Formula  Space group  System  experimental value  Theory  Remark  Volume [Å³/atom]
Ga3InN4  P3m1  -  -  GFN1-xTB (tight binding)  -  13.9
bct tin  I4/mmm, No. 139  -  volume 29.51 Å³/atom (diffraction)  GGA-PBE  doubtful  27.8
tetragonal MoWRh3Co3  P-4m2, No. 115  -  -  GGA-PBE  -  13.1
rhombohedral CoNi3Si4  R3, No. 146  -  -  GGA-PBE  -  11.3
tetragonal Cd5Se2Te3  I-4m2, No. 119  -  -  PET-OMat-S (machine-learned potential)  -  33.7
monoclinic Ta3VO10  Pm, No. 6  -3% biaxial strain in the (001) plane  -  PET-MAD-S 1.6 (machine-learned potential)  -  12.9
monoclinic Sc5AlN6  C2/m, No. 12  +0.75% uniaxial strain along [100]  -  PET-OMAD-S+D3(BJ) (machine-learned potential)  -  10.5
CrTi2HfN4  Pmmm  +1% biaxial strain in the (001) plane  -  MACE-MPA-0 (machine-learned potential)  -  10.0
CsCl-type LiPb  -  -  volume 21.84 Å³/atom (diffraction)  PET-MAD-S 1.6 (machine-learned potential)  -  22.3
trigonal tellurium  -  -1.5% biaxial strain in the (0001) plane  unstrained Te (P3121): volume 33.99 Å³/atom (diffraction)  PET-OMat-S+D3(BJ) (machine-learned potential)  -  32.5
monoclinic niobium(V) oxide  P21/m, No. 11  -  Nb2O5 (C2/c): volume 11.91 Å³/atom (diffraction)  MACE-MPA-0+D3(BJ) (machine-learned potential)  -  13.4
monoclinic Si3Ge5  Cm, No. 8  +0.5% biaxial strain in the (001) plane  -  r²SCAN  -  21.8
trigonal CsRbCl2  P-3m1, No. 164  +1% biaxial strain in the (0001) plane  -  MACE-MPA-0 (machine-learned potential)  -  40.6
hexagonal Ga2BiBr  P-6m2, No. 187  -  -  DFT-LDA  -  28.9
trigonal Cu4InGa3O8  P-3m1, No. 164  -2% biaxial strain in the (10-10) plane  -  GGA-PBEsol  -  11.4
monoclinic Ti4NbN5  C2/m, No. 12  -1% biaxial strain in the (010) plane  -  GGA-PBEsol  -  9.4
orthorhombic Cd3HgSTe3  Imm2, No. 44  -  -  Stillinger-Weber (force field)  -  31.5
orthorhombic Cs2SnGeBr3Cl3  Pmmm, No. 47  +3% biaxial strain in the (001) plane  -  GGA-PBEsol  -  34.7
cubic MnGa4  Im-3m, No. 229  -  -  GGA-PBE  -  17.7
rhombohedral InBe4Au3  R3, No. 146  -  -  GGA-PBE  -  13.8
wurtzite-derived Zn3WN4  -  -2.4% biaxial strain in the (100) plane  -  PET-OMat-S (machine-learned potential)  -  12.3
tetragonal CABB  P4/mmm, No. 123  +3% uniaxial strain along [100]  -  GGA-PBEsol  -  36.6
orthorhombic Sr2HfTiO6  Amm2, No. 38  -  -  r²SCAN  -  13.1
orthorhombic MoSeTe  Pmmn, No. 59  -  -  rev-vdW-DF2  -  23.1
orthorhombic InAuO  Cmme, No. 67  at 12 GPa  -  PBE+D3  -  16.9
orthorhombic HfTi3Si8  C222, No. 21  -3.6% biaxial strain in the (001) plane  -  GGA-PBE  -  13.8
cubic beryllium carbide  Fm-3m, No. 225  +3% uniaxial strain along [110]  unstrained Be2C (Fm-3m): volume 6.77 Å³/atom (diffraction)  GGA-PBE  -  6.9
monoclinic silicon carbide  Cm, No. 8  -  SiC (24-layer polytype, R3m): volume 10.37 Å³/atom (diffraction)  GGA-PBE  -  10.8
rhombohedral Bi2TeI  R-3m, No. 166  -1.5% biaxial strain in the (0001) plane  -  CHGNet 0.3.0+D3(BJ) (machine-learned potential)  -  35.4
orthorhombic HgBe3S2Se2  Pmm2, No. 25  +2% biaxial strain in the (010) plane  -  PET-OMAD-S (machine-learned potential)  -  18.4
trigonal Y2InN3  P-3m1, No. 164  -  -  GGA-PBEsol  -  13.7
cubic Cd4TeS3  P-43m, No. 215  +2.4% uniaxial strain along [111]  -  GGA-PBEsol  -  27.2